Calculated properties

monoclinic HfZrMo₂C₄ in C2/m, #12 | DFT (PBEsol) | shortest distance from Mo to its first shell of neighbours 2.178 Å | longest distance from Mo to its first shell of neighbours 2.215 Å
WMoTe4 in P-6m2 | rev-vdW-DF2 (remark: without LO-TO splitting) | top optical phonon 283 cm⁻¹
trigonal In₃GaTeSe₃ in P3m1, #156, at 1 GPa | DFT (LDA) | calculated band gap 0.0 eV
sobolevskite (PdBi) in P63/mmc, on the lattice of PdTe | DFT (PBE) | calculated band gap 0.0 eV [experiment: unstrained PdBi (orthorhombic, Cmc21): band gap 0 eV (a metal, no gap)]
rhombohedral ordered AlP₀.₅Sb₀.₅ in R3m, #160 | GW (G0W0 from PBE) | calculated band gap 1.2 eV
tetragonal FeCoB₂ in I4̄m2, #119, +1% uniaxial strain along [100] | PET-OMat-S (machine-learned potential) | volume 8 Å³ per atom
cubic RhNiAuZn in F4̄3m, #216 | DFT (PBEsol) | density of states within about 0.2 eV of the Fermi level 1.067 states/eV per atom | mean Fermi velocity 1.801 10⁵ m/s | spin polarisation near the Fermi level -58.74 % | largest spin moment on one atom 0.450 μB
CsCl-type TiCu, started as P4/mmm | MACE-MPA-0 (machine-learned potential) | energy of formation 0.0 eV per atom [experiment: TiCu (P4/nmm): formation enthalpy -22.25 kJ/mol (calorimetry)]
VSe2, sheet, on the lattice of NbSe2 | MS2 | ionization potential 6.0 eV
ZnH₂O₂, atomically thin sheet | DFT (PBEsol) | ionization potential 3.8 eV
SnPt₂Se₆, atomically thin sheet, +2% biaxial strain in its plane | DFT (PBEsol) | mean distance to the nearest neighbour 2.532 Å | height between the outermost atoms 2.939 Å | shortest distance from Se to its first shell of neighbours 2.505 Å | longest distance from Se to its first shell of neighbours 2.726 Å
MnFeNi6 in P4/mmm | vdW-DF-C09 | density of states within about 0.2 eV of the Fermi level 0.777 states/eV per atom | spin polarisation near the Fermi level -29.32 % | largest spin moment on one atom 3.187 μB
willemite-II silicon nitride | PBE0@PBE | calculated smallest direct gap 6.438 eV [experiment: Si3N4 (cubic spinel, Fd-3m): band gap 4.8 eV (powder, soft X-ray absorption and emission spectroscopy)]
hexagonal BTaC₂ in P6₃mc, #186 | RPBE (remark: without LO-TO splitting) | top optical phonon 849 cm⁻¹
wurtzite gallium(III) arsenide in P6₃mc, #186 | DFT (LDA) | volume 22 Å³ per atom [experiment: GaAs (F-43m): volume 22.59 Å³/atom (diffraction)]
monoclinic In₃TeSeS in Cm, #8, at 4.5 GPa | HSE06@PBE | calculated smallest direct gap 0.898 eV
rhombohedral ordered In₀.₄Al₀.₆As in R3m, #160, +1% biaxial strain in the (0001) plane | PET-OMAD-S+D3(BJ) (machine-learned potential) | volume 25 Å³ per atom
Sr2HfZrO6 in P21/c | DFT (r2SCAN) | lattice constant a 8.188 Å | lattice constant b 5.780 Å | lattice constant c 5.809 Å | density 6.534 g/cm³ | mean distance to the nearest neighbour 2.173 Å | β of the conventional cell 90.04 °
tetragonal AgCu in P4/mmm, #123, +3% uniaxial strain along [001], other dimensions held | EAM (force field) | energy relative to the unstrained cell 5.688 meV/atom | uniaxial stress, positive in tension 3.995 GPa
tetragonal Sn₂AlTaO₆ in P4/mmm, #123 | DFT (PBE) | energy of formation -2.1 eV per atom
indium monoselenide (InSe), atomically thin sheet | DFT (r2SCAN) | mean in-plane Young's modulus of the sheet 53.01 N/m
CuAu-ordered copper indium sulfide, +2% uniaxial strain along [100] | DFT (PBE) (remark: without LO-TO splitting) | top optical phonon 285 cm⁻¹ [experiment: unstrained CuInS2 (I-42d): highest zone-centre phonon 328 cm⁻¹ (infrared spectroscopy)]
In6Ga2Te7S in Amm2, at 3 GPa | DFT (LDA) | volume 26 Å³ per atom
cubic disodium sulfide (Na₂S) in Fm3̄m, #225 | DFT (LDA) | volume 22 Å³ per atom [experiment: volume 23.39 Å³/atom (diffraction)]
zinc-blende cadmium selenide in F4̄3m, #216, -1% uniaxial strain along [110] | rVV10 | energy relative to the unstrained cell 0.416 meV/atom | uniaxial stress, positive in tension -0.381 GPa
monoclinic ordered Sn₀.₂₅Ge₀.₇₅Se in Pm, #6, -2% uniaxial strain along [100] | rev-vdW-DF2 | mean electron mass 0.22 electron masses
MgHgCl2Br2 in Cm | PBE+D3(BJ) | energy of formation -1.2 eV per atom
orthorhombic Ba₃Ti₂SnO₉ in Cmmm, #65 | DFT (r2SCAN) | volume 13 Å³ per atom
Mn2As in P-62m | SevenNet-0 (machine-learned potential) | volume 14 Å³ per atom [experiment: Mn2As (P4/nmm): volume 14.86 Å³/atom (diffraction)]
hexagonal Zr₃NbN₄ in P6̄m2, #187 | DFT (PBE) | energy of formation -1.5 eV per atom
monoclinic RuCo₂NiSi₈ in Cm, #8, at 8 GPa | DFT (r2SCAN) | lattice constant a 12.57 Å | lattice constant b 3.728 Å | lattice constant c 6.575 Å | density 5.484 g/cm³ | mean distance to the nearest neighbour 2.279 Å | shortest distance from Ru to its first shell of neighbours 2.373 Å
trigonal ordered Mg₀.₂₅Cd₀.₇₅O in P3m1, #156 | DFT (PBE) | calculated band gap 0.1 eV